First-principles data

Al3Ga2 (Immm, orthorhombic); PBEsol; lattice constant a 2.894 Å; lattice constant b 4.127 Å; lattice constant c 14.04 Å; density 4.363 g/cm³; mean distance to the nearest neighbour 2.792 Å; shortest distance between two atoms 2.792 Å
gallium(III) antimonide-I (110), 4.3 Å film; PBEsol; electron affinity 3.93 eV [measured: electron affinity 4.06 eV (single crystal, (110) face, photoelectric threshold minus gap)]
W3MoS5Se3 (P3m1), Sb substituting for Se (site 1 of 3), 1 in 9; PBE+D3(BJ); substitution energy 2.16 eV
In2SeS (R3m); BLYP+D3; energy of formation -0.72 eV per atom
CuSr2O2Br2 (I4/mmm, tetragonal), S_{Br}, 1 in 10; PBE+D3(BJ); lattice constant a 4.008 Å; lattice constant c 16.71 Å; mean distance from the doped site to its 5 nearest neighbours 2.809 Å; change in volume per atom -1.473 %
TaMo3Se8 (Cm), sheet, 2 layers; rVV10; cleavage energy 0.50 J/m²
CuPt-ordered GaInSb2 (11-20) (R3m, rhombohedral), 8.9 Å film; PBE; electron affinity 3.70 eV
Bi2Sb2Se3Te3 (C2/m); PBE+D3(BJ); mean spacing of the layers 9.671 Å
rutile-type silicon(IV) oxide (100), 12.7 Å film; PBE0@PBE; calculated smallest direct gap 7.275 eV [measured: bulk SiO2 (P42/mnm): optical gap 8.75 eV (single crystal, 290 K, optical absorption threshold)]
Ge7Sn2Si (Imm2, orthorhombic); PBEsol; energy of formation 0.04 eV per atom
marcasite iron ditelluride (010) (Pnnm, orthorhombic), 15.4 Å film; PET-MAD-S 1.6 (machine-learned potential); surface energy 0.82 J/m²
Mo4SSe3Te4 (P3m1, trigonal), As_{Te} (site 4 of 4), 1 in 12; r2SCAN (remark: doubtful); calculated widest gap near the Fermi level 0.328 eV